First-principles data

crystal, symmetry, system, theory, remark, maximum zone-center phonon frequency (no LO-TO splitting) [cm^-1], measured
InB3Sb4, Pm, -, PET-MAD-S 1.6 (machine-learned potential), without LO-TO splitting, 574, -
Cd1 Te1, Fm-3m, same cell size and shape as MnTe, GGA-PBEsol, without LO-TO splitting, 160, unstrained Cd1 Te1 (F-43m): highest zone-centre phonon 141 cm⁻¹ (Raman scattering)